Simulation summary

crystal	symmetry	system	functional	remark	result	experiment
C5H3IN2O2	P1	at 4 GPa	r²SCAN+D3(BJ)	-	cell volume per atom 11 Å3/atom	-
CoPt3	Pm-3m	ε_biax = +1% in the (110) plane	AM05	-	magnetization M 0.7 μ_B/atom	unstrained Co0.25Pt0.75 (Pm-3m): saturation moment per atom 0.61 μB
CmO2	Fm-3m	-	HSE	-	maximum local spin moment 6.026 μB	-
NaLiSc2S4	P3m1	P = 16 GPa	HSE	-	cell volume per atom 16 Å3/atom	-
CaScS2	R-3m	-	mBEEF	-	cell volume per atom 20 Å3/atom	-
Li2TlAsS4	I-42m	ε_biax = +1% in the (100) plane	HSE	-	onset energy of strong light absorption (abs. coeff. 10/μm) 3.715 eV; reflectance R at λ = 589 nm 17.02 %; real part of the complex refractive index at 589 nm 2.404; 589 nm extinction coefficient 0.000; real part of the complex refractive index at 193 nm 2.291; 193 nm extinction coefficient 1.251	-
BaSnV2O8	P-3m1	-	r²SCAN	doubtful	me* 3.14 m_0	-
TiMo	P4/nmm	lattice parameters set to MoW values	GGA-PBEsol	-	calculated E_gap 0.0 eV	-
Ca4MgTe4S	Immm	-	GGA-PBEsol	-	calculated E_gap 1.5 eV	-
CO2-III	Cmce	uniaxial strain ∥ [100]: -1.2%	rev-vdW-DF2	-	cell volume per atom 14 Å3/atom	unstrained CO2 (Pa-3): volume 14.82 Å³/atom (150 K, diffraction)
CdMoN2	P63mc	lattice parameters set to ZnMoN2 values	vdW-DF3-opt1	-	calculated E_gap 0.0 eV	-
Zr5Zn2Al	I4/mmm	-	HSE	-	calculated E_gap 0.0 eV	-